Simulation summary

According to DFT (r2SCAN), rhombohedral V$_{3}$Cr$_{3}$Si$_{2}$ (space group R32, No. 155) has an average volume per atom of 11.9 Å³/atom.

According to MACE-MPA-0 (machine-learned potential), zircon-type BTaO$_{4}$ has an average volume per atom of 9.0 Å³/atom. As measured, it has a volume of 8.82 Å³/atom (diffraction).

According to DFT (LDA), InGaMgO4 (space group R3m) has an average volume per atom of 11.3 Å³/atom.

At the SevenNet-0 (machine-learned potential) level, monoclinic lithium metaniobate (space group C2/m, No. 12) shows an average volume per atom of 12.6 Å³/atom. When LiNbO3 (R3c) is measured, the volume is 10.61 Å³/atom (293 K, diffraction).